Computed values

CdS3SeZn3 (Pmm2) was studied in LDA, where its electron effective mass equals 0.13 mₑ.

Be2STe (Pmc2_1) was studied in r2SCAN-L (remark: doubtful), where its electron effective mass equals 0.40 mₑ.

Al2S3 (Imm2) was studied in HSE06, where its electron effective mass equals 0.41 mₑ.

Within r²SCAN, HKP (P1) (+3% uniaxial strain parallel to [100]) (remark: doubtful: this method may have relaxed the cell to another structure than the given one) is found to have an electron effective mass of 0.52 mₑ.

Within PBEsol, Hg3Zn2S5 (I-4m2) (remark: doubtful: the gap is so narrow that the bands may be inverted) is found to have an electron effective mass of 0.04 mₑ.

Within PBEsol, monoclinic Al2O4Sr (under biaxial strain of -1.5% in the (100) plane, other dimensions fixed) is found to have an electron effective mass of 0.41 mₑ.

Within LDA, ClCsGeO6 (P312) is found to have an electron effective mass of 0.67 mₑ.

Pb2ZnS2Se (Cmc21) was studied in r²SCAN, where its electron effective mass equals 0.38 mₑ.

Within PBEsol, BaAuBiSe3 (P21/m) is found to have an electron effective mass of 0.26 mₑ.

Within GLLB-SC, Sn2H2Cl4 (P21/c) (at 1.5 GPa) is found to have an electron effective mass of 1.47 mₑ.

Within optB88-vdW, Al3As2In2Sb3 (Cm) is found to have an electron effective mass of 0.05 mₑ.

Within PBEsol, GaInP2 (P3m1) ((0001) biaxial strain, ε = -1.5%) is found to have an electron effective mass of 0.09 mₑ. In experiments on GaInP2 (alloy, F-43m), the electron mass is 0.092 m_e (film, optically detected cyclotron resonance).

Within LDA, AlGa2N4Sc (Pm) (sheared by +4.5% between the [100] and [010] axes) is found to have an electron effective mass of 0.28 mₑ.

alpha-P2Zn3 ((001) biaxial strain, ε = -1%) was studied in PBEsol (remark: doubtful: the gap is so narrow that the bands may be inverted), where its electron effective mass equals 0.16 mₑ.

Within PBEsol+D3(BJ), BaLaNO (R3m) ((0001) biaxial strain, ε = -2.4%) is found to have an electron effective mass of 0.61 mₑ.

Within r²SCAN, Al3InO6 (C2/m) is found to have an electron effective mass of 0.37 mₑ.